PET-OMAD-S (machine-learned potential) run on CuSiAsS (R3m, #160) finished: elastic stiffness coefficient c44 = 30.90 GPa, Hill-averaged Poisson ratio = 0.301, longitudinal sound velocity vl (polycrystalline) = 5.487 km s⁻¹, polycrystalline transverse sound velocity = 2.927 km s⁻¹, Debye characteristic temperature from elastic data = 366.6 K
MACE-MPA-0 (machine-learned potential) run on TiW5Sb2 (P-4m2, #115) finished: elastic stiffness coefficient c44 = 49.78 GPa, Hill-averaged Poisson ratio = 0.397, longitudinal sound velocity vl (polycrystalline) = 5.123 km s⁻¹, polycrystalline transverse sound velocity = 2.121 km s⁻¹, Debye characteristic temperature from elastic data = 278.6 K
PBEsol run on Ga7PSb6 (I-4m2, #119) finished: elastic stiffness coefficient c44 = 40.20 GPa, Hill-averaged Poisson ratio = 0.255, empirical Vickers hardness estimate = 4.818 GPa, longitudinal sound velocity vl (polycrystalline) = 4.219 km s⁻¹, polycrystalline transverse sound velocity = 2.420 km s⁻¹, Debye characteristic temperature from elastic data = 266.1 K
SevenNet-0 (machine-learned potential) run on PdPtAgZn (I4/mmm, #139) finished: elastic stiffness coefficient c44 = 61.74 GPa, Hill-averaged Poisson ratio = 0.388, longitudinal sound velocity vl (polycrystalline) = 4.040 km s⁻¹, polycrystalline transverse sound velocity = 1.730 km s⁻¹, Debye characteristic temperature from elastic data = 232.7 K
PET-OMat-S+D3(BJ) (machine-learned potential) run on CsZnP (P-6m2, #187) finished: elastic stiffness coefficient c44 = 11.11 GPa, Hill-averaged Poisson ratio = 0.259, longitudinal sound velocity vl (polycrystalline) = 3.760 km s⁻¹, polycrystalline transverse sound velocity = 2.145 km s⁻¹, Debye characteristic temperature from elastic data = 234.1 K
MACE-MPA-0 (machine-learned potential) run on Al2CS (I-42d, #122) finished: elastic stiffness coefficient c44 = 80.96 GPa, Hill-averaged Poisson ratio = 0.289, longitudinal sound velocity vl (polycrystalline) = 8.431 km s⁻¹, polycrystalline transverse sound velocity = 4.593 km s⁻¹, Debye characteristic temperature from elastic data = 617.4 K
PET-OMAD-S (machine-learned potential) run on ordered InP0.25As0.5Sb0.25 (P-4m2, #115) finished: elastic stiffness coefficient c44 = 31.71 GPa, Hill-averaged Poisson ratio = 0.306, empirical Vickers hardness estimate = 3.495 GPa, longitudinal sound velocity vl (polycrystalline) = 3.899 km s⁻¹, polycrystalline transverse sound velocity = 2.060 km s⁻¹, Debye characteristic temperature from elastic data = 223.2 K
MACE-MPA-0 (machine-learned potential) run on chalcopyrite AuInTe2 finished: elastic stiffness coefficient c44 = 15.94 GPa, Hill-averaged Poisson ratio = 0.383, longitudinal sound velocity vl (polycrystalline) = 2.902 km s⁻¹, polycrystalline transverse sound velocity = 1.265 km s⁻¹, Debye characteristic temperature from elastic data = 130.9 K
PET-OMat-S (machine-learned potential) run on TaMoSi3C5 (R3m, #160) finished: elastic stiffness coefficient c44 = 50.42 GPa, Hill-averaged Poisson ratio = 0.314, longitudinal sound velocity vl (polycrystalline) = 7.156 km s⁻¹, polycrystalline transverse sound velocity = 3.725 km s⁻¹, Debye characteristic temperature from elastic data = 546.5 K
PET-MAD-S 1.6 (machine-learned potential) run on ordered CdS0.6Te0.4 (I-4m2, #119) finished: elastic stiffness coefficient c44 = 21.68 GPa, Hill-averaged Poisson ratio = 0.360, longitudinal sound velocity vl (polycrystalline) = 3.658 km s⁻¹, polycrystalline transverse sound velocity = 1.711 km s⁻¹, Debye characteristic temperature from elastic data = 186.7 K
MACE-MPA-0 (machine-learned potential) run on Ca2BiNbO6 (R-3, #148) finished: elastic stiffness coefficient c44 = 52.54 GPa, Hill-averaged Poisson ratio = 0.302, longitudinal sound velocity vl (polycrystalline) = 5.980 km s⁻¹, polycrystalline transverse sound velocity = 3.186 km s⁻¹, Debye characteristic temperature from elastic data = 433.7 K
PET-OMat-S (machine-learned potential) run on CaGa2Te4 (P-42m, #111) finished: elastic stiffness coefficient c44 = 0.39 GPa, Hill-averaged Poisson ratio = 0.427
r2SCAN run on chalcopyrite MgSiAs2 (I-42d) finished: elastic stiffness coefficient c44 = 47.81 GPa, max. Γ phonon freq. (computed cell) = 393.0 1/cm, Hill-averaged Poisson ratio = 0.289, longitudinal sound velocity vl (polycrystalline) = 5.529 km s⁻¹, polycrystalline transverse sound velocity = 3.012 km s⁻¹, Debye characteristic temperature from elastic data = 349.9 K
MACE-MPA-0 (machine-learned potential) run on Fe3CoPt2 (P4/mmm) finished: elastic stiffness coefficient c44 = 107.0 GPa, Hill-averaged Poisson ratio = 0.321, longitudinal sound velocity vl (polycrystalline) = 4.928 km s⁻¹, polycrystalline transverse sound velocity = 2.529 km s⁻¹, Debye characteristic temperature from elastic data = 355.6 K
PET-MAD-S 1.6 (machine-learned potential) run on In5P3As2 (R3m) finished: elastic stiffness coefficient c44 = 23.72 GPa, Hill-averaged Poisson ratio = 0.307, empirical Vickers hardness estimate = 4.101 GPa, longitudinal sound velocity vl (polycrystalline) = 4.385 km s⁻¹, polycrystalline transverse sound velocity = 2.316 km s⁻¹, Debye characteristic temperature from elastic data = 257.6 K
MEAM (force field) run on Co5Ni (P4/mmm, #123) finished: elastic stiffness coefficient c44 = 105.5 GPa, Hill-averaged Poisson ratio = 0.306, longitudinal sound velocity vl (polycrystalline) = 5.963 km s⁻¹, polycrystalline transverse sound velocity = 3.151 km s⁻¹, Debye characteristic temperature from elastic data = 471.0 K
SevenNet-0 (machine-learned potential) run on RbNa2TeF (P4/mmm, #123) finished: elastic stiffness coefficient c44 = 5.67 GPa, Hill-averaged Poisson ratio = 0.312, longitudinal sound velocity vl (polycrystalline) = 3.376 km s⁻¹, polycrystalline transverse sound velocity = 1.766 km s⁻¹, Debye characteristic temperature from elastic data = 197.5 K
LDA run on Hg2ZnSeTe2 (I-4m2, #119) finished: elastic stiffness coefficient c44 = 24.66 GPa, Hill-averaged Poisson ratio = 0.350, longitudinal sound velocity vl (polycrystalline) = 3.184 km s⁻¹, polycrystalline transverse sound velocity = 1.530 km s⁻¹, Debye characteristic temperature from elastic data = 165.3 K
PET-OMat-S (machine-learned potential) run on BeCu2PbTe4 (I-4) finished: elastic stiffness coefficient c44 = 22.01 GPa, Hill-averaged Poisson ratio = 0.338, longitudinal sound velocity vl (polycrystalline) = 3.332 km s⁻¹, polycrystalline transverse sound velocity = 1.648 km s⁻¹, Debye characteristic temperature from elastic data = 180.7 K
PBEsol run on ScAuZnIn (F-43m, #216) finished: elastic stiffness coefficient c44 = 54.95 GPa, unscreened plasma energy averaged over polarisation directions = 5.503 eV, product of resistivity and electron mean free path, averaged over directions = 13.65 10⁻¹⁶ Ω m², Hill-averaged Poisson ratio = 0.370
PET-OMAD-S (machine-learned potential) run on Pb2CdS2Se (P-3m1, #164) finished: elastic stiffness coefficient c44 = 32.45 GPa, Hill-averaged Poisson ratio = 0.329, longitudinal sound velocity vl (polycrystalline) = 3.435 km s⁻¹, polycrystalline transverse sound velocity = 1.733 km s⁻¹, Debye characteristic temperature from elastic data = 199.6 K
PBEsol run on ZrIrSb (F-43m) finished: elastic stiffness coefficient c44 = 77.97 GPa, Hill-averaged Poisson ratio = 0.303, longitudinal sound velocity vl (polycrystalline) = 4.942 km s⁻¹, polycrystalline transverse sound velocity = 2.629 km s⁻¹, Debye characteristic temperature from elastic data = 318.3 K; vs experimental value: longitudinal speed of sound 4.479 km/s (polycrystal, 97% dense, 295 K, ultrasonic measurement), transverse speed of sound 2.486 km/s (polycrystal, 97% dense, 295 K, ultrasonic measurement), Debye temperature 297 K (polycrystal, 97% dense, from elastic constants, from ultrasonic sound speeds)
PBEsol run on SrLaAgAl (F-43m, #216) finished: elastic stiffness coefficient c44 = 30.48 GPa, unscreened plasma energy averaged over polarisation directions = 3.883 eV, Hill-averaged Poisson ratio = 0.304, longitudinal sound velocity vl (polycrystalline) = 3.634 km s⁻¹, polycrystalline transverse sound velocity = 1.927 km s⁻¹, Debye characteristic temperature from elastic data = 211.9 K
MACE-MPA-0 (machine-learned potential) run on Sc2ZrPd3 (P4/mmm, #123) finished: elastic stiffness coefficient c44 = 39.95 GPa, Hill-averaged Poisson ratio = 0.378, longitudinal sound velocity vl (polycrystalline) = 4.418 km s⁻¹, polycrystalline transverse sound velocity = 1.954 km s⁻¹, Debye characteristic temperature from elastic data = 248.7 K